Task: estimate the r2SCAN result for Na3Li(CN2)2 in R-3.
Answer: mass density 1.91 g cm⁻³, energy relative to competing phases 47 meV/atom and cohesive energy per atom 4.50 eV atom⁻¹

Q: What does HSE06 give for strontium tellurite in C2/c?
A: The ΔH_f is -1.9 eV atom⁻¹.

Task: estimate the r2SCAN+rVV10 result for strontium peroxide in Pa-3.
Answer: mass density 4.22 g cm⁻³, energy relative to competing phases 123 meV/atom and cohesive energy per atom 4.59 eV atom⁻¹
In experiments on SrO2 (I4/mmm), the density is 4.78 g/cm³.

Task: estimate the r2SCAN result for ordered GeSe0.5S0.5 in Pmc21.
Answer: mean intralayer effective mass of holes with the r²SCAN functional 0.51 m₀

Q: What does strained cells' stresses (r2SCAN+rVV10) give for ordered PbSe0.5S0.5 in R-3m (temperature: 600, bands: hse06, carriers: holes, doping: 19)?
A: The input longitudinal modulus for the AMSET calculation is 99 GPa.

Q: What does r2SCAN give for Ta9Ir8AuIn2Sn7 in I-4m2?
A: The bulk modulus B is 190 GPa.

Task: estimate the r2SCAN+rVV10 result for NaMgSb in P4/nmm.
Answer: mass density 3.46 g cm⁻³, energy relative to competing phases -122 meV/atom and cohesive energy per atom 2.56 eV atom⁻¹

Task: estimate the r2SCAN+U result for ScCrTeO6(10-13) in P-31c (remark: may be polar).
Answer: surface energy per unit area 1.3 J m-2

Task: estimate the HSE06 result for GeSiAs in R-3m.
Answer: electron complexity factor (HSE06) 7.2, m_e* (HSE06, lightest direction) 0.25 m₀, HSE06 electron effective mass along the heaviest direction 0.46 m₀, smallest HSE06-calculated vertical energy difference between the electron band and the next band near the CB edge 0.20 eV, assured electron Fermi-surface complexity factor N_v*K* at the HSE06 level 7.2 and assured m*_DOS,e (HSE06) 1.10 m₀

Task: estimate the r2SCAN result for the (100) surface of HfTaNi in P4/mbm (no spin).
Answer: vacuum work function 3.9 eV

Q: What does DD-r2SCANH with spin-orbit coupling give for BiTaO4 in Pnna?
A: The calculated bandgap energy is 4.8 eV.
Experimentally, BiTaO4 (P-1) has a band gap of 2.77 eV (powder, UV-visible diffuse reflectance).

Q: What does HSE06 give for NbSbO5 in Imma (temperature: 300)?
A: The phonon thermal conductivity in the direction of highest conductivity at 300 K from HSE06 Boltzmann transport calculations is 28.20 W/mK, the isotopically pure mean κ_L at 300 K (HSE06, BTE) is 16.67 W/mK, the 4-phonon scattering normalised by total scattering for heat-transporting modes at 300 K (phonon Boltzmann equation, HSE06 hybrid DFT) is 8.0 %, the phonon MFP at 50% of cumulative κ_L at 300 K from the HSE06 Boltzmann transport equation is 33.5 nm, the phonon thermal conductivity along a at 300 K from the BTE with HSE06 force constants is 13.88 W/mK and the κ_lat along the b axis at 300 K from the phonon Boltzmann equation in HSE06 is 28.20 W/mK.

Q: What does r2SCAN+U give for LaMoO3 in Pnma (temperature: 300) (remark: without scattering by spins)?
A: The lattice thermal conductivity along the most conductive direction at 300 K (BTE, r2SCAN+U) is 5.72 W/mK, the r2SCAN+U BTE mean phonon thermal conductivity at 300 K neglecting phonon-isotope scattering is 5.49 W/mK, the BTE-calculated LTC along the a axis at 300 K using r2SCAN+U is 5.72 W/mK, the lattice thermal conductivity along the b axis at 300 K (BTE, r2SCAN+U) is 5.45 W/mK and the κ_L along c at 300 K (r2SCAN+U, phonon BTE) is 5.14 W/mK.

Task: estimate the Boltzmann equation in r2SCAN, with Sc's mass set to 69.7 result for ordered Sc0.2Al0.8N in R3m (temperature: 300, grain: 20, mass of: Sc, mass: 69.7).
Answer: relative coherence contribution to the lattice thermal conductivity at 300 K (BTE, r2SCAN, one element's mass changed) 0.00 %, relative weight of four-phonon processes in the scattering of heat-conducting phonons at 300 K after changing the mass of one atomic species (r2SCAN Boltzmann transport) 2.0 %, phonon MFP at 50% κ_L accumulation at 300 K from the r2SCAN BTE with the atomic mass of one element modified 75.9 nm, κ_L along a at 300 K (BTE, r2SCAN, one element's mass modified) 120.44 W/mK, phonon thermal conductivity along the b axis at T = 300 K from r²SCAN Boltzmann transport calculations with the mass of one atomic species modified 120.44 W/mK and r²SCAN Boltzmann transport lattice thermal conductivity κ_lat along c at 300 K with an artificial mass for one element 23.21 W/mK

Task: estimate the r2SCAN result for Ti4VC4 in I4/m.
Answer: maximum atomic magnetic moment μ_max 0.73 μB, saturation magnetization 0.00 T, modulus of the electron spin polarization P(E_F) 0.00 % and energy change from FM to the most stable non-FM ordering -13 meV per magnetic atom

Task: estimate the the bands' velocities (r2SCAN, with PBEsol's spin-orbit correction) result for CsAu2In3 in P-3m1 (spin-orbit: if heavy).
Answer: Drude plasma frequency from r2SCAN, SOC-corrected where applicable 3.48 eV